Formula & Symmetry & System & Functional & Remark & Result & observed \\
\hline
In₂Al₄As₃Sb₃ & No. 8 & Ga_{Al} (site 1 of 4), 4.17% Ga doping & HISS & - & theoretical maximum gap around the Fermi energy 1.449 eV; theoretical HOMO-LUMO energy gap ΔEHL 1.449 eV & - \\
CdHg₂Te₃ & No. 25 & - & CAM-B3LYP & - & theoretical maximum gap around the Fermi energy 2.655 eV; theoretical HOMO-LUMO energy gap ΔEHL 2.655 eV & - \\
2H-YCuO2 & P63/mmc & Ba substituting for Y, 1 in 8 & GGA-PBEsol & - & theoretical maximum gap around the Fermi energy 2.531 eV; theoretical HOMO-LUMO energy gap ΔEHL 0.000 eV & undoped YCuO2 (phase not stated): optical gap 3.5 eV \\
CN & Pnnm & Cl substituting for N, 1 in 16 & HSE & - & theoretical maximum gap around the Fermi energy 1.422 eV; theoretical HOMO-LUMO energy gap ΔEHL 1.422 eV & - \\
CsPbCO₃F & No. 187 & Si_{C}, site fraction 1/6 & r2SCAN0 & doubtful: the cell's symmetry or starting geometry may have kept it from a lower structure & theoretical maximum gap around the Fermi energy 5.907 eV; theoretical HOMO-LUMO energy gap ΔEHL 5.907 eV & undoped CsPbCO3F (P-6m2): band gap 4.15 eV \\
MgScGaS4 & Imma & - & optB88-vdW & - & theoretical maximum gap around the Fermi energy 0.418 eV; theoretical HOMO-LUMO energy gap ΔEHL 0.418 eV & - \\
Ba2ZnO3 & C2/c & Mn substituting for Zn, 1 in 4 & DD-r2SCANH & - & theoretical maximum gap around the Fermi energy 4.379 eV; theoretical HOMO-LUMO energy gap ΔEHL 4.379 eV; cell spin magnetic moment 5 Bohr magnetons & - \\
SrAg2S2 & Fddd & La substituting for Sr, 1 in 6 & WC & - & theoretical maximum gap around the Fermi energy 0.972 eV; theoretical HOMO-LUMO energy gap ΔEHL 0.000 eV & - \\